Computed values

According to DFT (r2SCAN), Au₃KGe₂ (Cmcm) has a net moment of 0.0 μB/atom.

According to HSE06 with spin-orbit coupling where it matters, over all directions, pyrite-type stannic oxide (Pa3̄) has a mean electron mass of 0.20 m_e. In experiments on SnO2 (P42/mnm), the electron mass is 0.3 m_e (density-of-states).

At the r²SCAN, for the best-conducting or the mean polarisation level, Al₁₅Rh₇Ti₈ (Imm2) (remark: above a zero of ε1 at 0.36 eV that is too damped to count) shows an energy of the lowest plasmon for the best-conducting or the mean polarisation of 18.00 eV.

At the hybrid DFT (HSE06) level, α-cesium monoantimonide shows a calculated band gap of 1.1 eV. Experiment gives CsSb (P212121) a band gap of 0.8 eV.

At the r²SCAN+U level, K4Fe(P3O9)2·4H2O (P-1) shows a shear modulus of 15 GPa and a Young's modulus of 38 GPa.

At the DFT (r2SCAN) level, ThFe4Co (P-6m2) shows a shear modulus of 61 GPa and a Young's modulus of 159 GPa.

At the DFT (r2SCAN) level, Ti₄AsN₃ (P6₃/mmc) shows an energy of formation of -1.7 eV/atom.

According to r²SCAN with the gap of HSE06, with independent particles, InAl2N3 (Cmc21) has a film's extinction coefficient k at 193 nm of 0.73 and a film's refractive index n at 193 nm of 2.61.

According to DFT (r2SCAN), Tb₂SbO₂ (I4/mmm) has a bulk modulus of 81 GPa.

According to hybrid DFT (HSE06), Dy2ZrS5 (Pnma) (remark: 4f levels left out) has a calculated least direct gap of 2.01 eV.

According to r²SCAN+rVV10, the (010) face of MgLi₂F₄ (Pbam) has an ionization energy of 8.6 eV.

At the Boltzmann equation in r²SCAN level, SnOs (P2₁3) shows a share of the lattice thermal conductivity that is tunnelling between modes at 300 K by the Boltzmann equation in r2SCAN of 3.53 %, a ratio of the best direction's lattice thermal conductivity to the worst's at 300 K by the Boltzmann equation in r2SCAN of 1.00, a lattice thermal conductivity in its worst direction at 300 K by the Boltzmann equation in r2SCAN of 3.41 W/(m K), a mean width of the phonons, as a share of their frequency, at 300 K by the Boltzmann equation in r2SCAN of 1.46 %, a mean lattice thermal conductivity at 300 K by the Boltzmann equation in r2SCAN of 3.41 W/(m K) and a mean lattice thermal conductivity in r2SCAN at 300 K in grains of 50 nm of 2.2 W/(m K).

According to hybrid DFT (HSE06), CaZrGeO5 (P-1) has a calculated least direct gap of 5.69 eV, a calculated band gap with spin-orbit coupling of 5.69 eV, a density of 4.42 g/cm³ and an energy above competing phases of 5 meV/atom.

At the r²SCAN+rVV10 level, the (001) face of Hg₄TeSe₂S (I4̄2m) shows a surface energy of 0.2 J/m2.

According to hybrid DFT (HSE06), Sn₃KAs₃ (Pnma) has a calculated least direct gap of 1.11 eV.

According to DFT (r2SCAN), wolframite nickel(II) tungstate has a volume of 11 Å³/atom. Experiment gives NiWO4 (P2/c) a volume of 10.65 Å³/atom (diffraction).